Calculated properties

[GGA-PBEsol] Y2PdInSn4 [P4/mmm]: density of states N(E) averaged over approximately E_F ± 0.2 eV = 0.481 states/eV per atom
[rev-vdW-DF2] TaWN2 [Pmm2], biaxially strained by -3% in the (100) plane: density of states N(E) averaged over approximately E_F ± 0.2 eV = 0.395 states/eV per atom, mean magnitude of the group velocity on the Fermi surface = 5.561 10⁵ m/s, strain energy = 48.25 meV atom⁻¹, average in-plane stress (tensile positive) = -25.95 GPa
[r²SCAN] AuTl3 [Pm-3n] (remark: doubtful): density of states N(E) averaged over approximately E_F ± 0.2 eV = 0.367 states/eV per atom
[GGA-PBE] SnSi4C2Ge3 [Cm], uniaxially strained by +1% along [001]: density of states N(E) averaged over approximately E_F ± 0.2 eV = 0.123 states/eV per atom, strain energy = 1.064 meV atom⁻¹, uniaxial stress (tension positive) = 2.018 GPa
[LAK] Ga4AsN3 [Cm]: density of states N(E) averaged over approximately E_F ± 0.2 eV = 0.049 states/eV per atom
[GGA-PBEsol] CoPd [R-3m], under an applied pressure of 4.5 GPa: density of states N(E) averaged over approximately E_F ± 0.2 eV = 1.064 states/eV per atom, mean magnitude of the group velocity on the Fermi surface = 3.626 10⁵ m/s, spin polarisation in the vicinity of the Fermi level = -73.41 %, highest spin magnetic moment among all atomic sites = 1.866 Bohr magnetons; vs measured: CoPd (phase not stated) at ambient pressure: ordered moment = 1.97 μB (for Co, neutron diffraction)
[vdW-DF-cx] CoNiCuSn [P2_1/m]: density of states N(E) averaged over approximately E_F ± 0.2 eV = 1.006 states/eV per atom, spin polarisation in the vicinity of the Fermi level = -48.37 %, highest spin magnetic moment among all atomic sites = 1.147 Bohr magnetons
[WC] L10 iron platinum [P4/mmm], biaxially strained by +0.8% in the (001) plane: density of states N(E) averaged over approximately E_F ± 0.2 eV = 0.658 states/eV per atom, mean magnitude of the group velocity on the Fermi surface = 4.926 10⁵ m/s, spin polarisation in the vicinity of the Fermi level = -38.53 %, highest spin magnetic moment among all atomic sites = 2.842 Bohr magnetons, strain energy = 1.928 meV atom⁻¹, average in-plane stress (tensile positive) = 2.627 GPa; vs measured: FePt (P4/mmm): ordered moment = 2.8 μB (for Fe, by neutron diffraction, on a bulk sample)
[GGA-PBEsol] FeNiP [Pm], biaxially strained by -2% in the (010) plane (remark: doubtful): density of states N(E) averaged over approximately E_F ± 0.2 eV = 0.433 states/eV per atom, spin polarisation in the vicinity of the Fermi level = -56.46 %
[r²SCAN] CdSiCS [P3m1]: density of states N(E) averaged over approximately E_F ± 0.2 eV = 0.391 states/eV per atom, mean magnitude of the group velocity on the Fermi surface = 2.909 10⁵ m/s
[GGA-PBEsol] lithium osmate [R-3c], (10-10) in-plane biaxial strain of +3%, no out-of-plane cell relaxation: density of states N(E) averaged over approximately E_F ± 0.2 eV = 0.610 states/eV per atom, strain energy = 21.77 meV atom⁻¹, average in-plane stress (tensile positive) = 11.28 GPa
[rSCAN] Pt4Ge3Si3 [P-6m2]: density of states N(E) averaged over approximately E_F ± 0.2 eV = 0.333 states/eV per atom
[GGA-PBEsol] WRu2 [Fd-3m], lattice parameters set to NbRu2 values: density of states N(E) averaged over approximately E_F ± 0.2 eV = 1.391 states/eV per atom
[r²SCAN] TiSi [Cmmm], -2.4% uniaxial strain along [001]: density of states N(E) averaged over approximately E_F ± 0.2 eV = 0.532 states/eV per atom, mean magnitude of the group velocity on the Fermi surface = 4.859 10⁵ m/s
[GGA-PBE] Li2Ag [P6/mmm]: density of states N(E) averaged over approximately E_F ± 0.2 eV = 0.342 states/eV per atom, mean magnitude of the group velocity on the Fermi surface = 7.943 10⁵ m/s, Voigt–Reuss–Hill shear modulus = 13.26 GPa, aggregate Young's modulus Y (VRH) = 35.13 GPa, C11 = 49.29 GPa, C12 = 24.12 GPa
[revTPSS] SrFeCO2 [P4/mmm], uniaxially strained by -1.5% along [001]: density of states N(E) averaged over approximately E_F ± 0.2 eV = 0.314 states/eV per atom, spin polarisation in the vicinity of the Fermi level = 2.93 %, highest spin magnetic moment among all atomic sites = 2.067 Bohr magnetons
[LDA] nickel monoselenide [P4_2/mmc], uniaxially strained by +3% along [001] (remark: doubtful: the average over energy may be far from the value at the Fermi level itself, and can even change the other way): density of states N(E) averaged over approximately E_F ± 0.2 eV = 0.709 states/eV per atom
[r²SCAN] InHgO [P4/mmm]: density of states N(E) averaged over approximately E_F ± 0.2 eV = 0.341 states/eV per atom, mean magnitude of the group velocity on the Fermi surface = 7.855 10⁵ m/s
[GGA-PBEsol] LiAg2Al [Fm-3m]: density of states N(E) averaged over approximately E_F ± 0.2 eV = 0.269 states/eV per atom, mean magnitude of the group velocity on the Fermi surface = 12.21 10⁵ m/s, Voigt–Reuss–Hill shear modulus = 37.30 GPa, aggregate Young's modulus Y (VRH) = 97.85 GPa, C11 = 108.8 GPa, C12 = 75.58 GPa
[LDA] antiperovskite Cr3GaN [Pm-3m]: density of states N(E) averaged over approximately E_F ± 0.2 eV = 0.949 states/eV per atom
[PBE+rVV10L] Hf3TaS6Se2, freestanding sheet: density of states N(E) averaged over approximately E_F ± 0.2 eV = 0.287 states/eV per atom
[GGA-PBE] B2 RuTi: density of states N(E) averaged over approximately E_F ± 0.2 eV = 0.270 states/eV per atom, mean magnitude of the group velocity on the Fermi surface = 6.313 10⁵ m/s
[WC] VPd3 [I4/mmm]: density of states N(E) averaged over approximately E_F ± 0.2 eV = 0.982 states/eV per atom, spin polarisation in the vicinity of the Fermi level = 66.58 %, highest spin magnetic moment among all atomic sites = 0.983 Bohr magnetons
[rSCAN] rock-salt LaP [Fm-3m] (remark: doubtful): density of states N(E) averaged over approximately E_F ± 0.2 eV = 0.046 states/eV per atom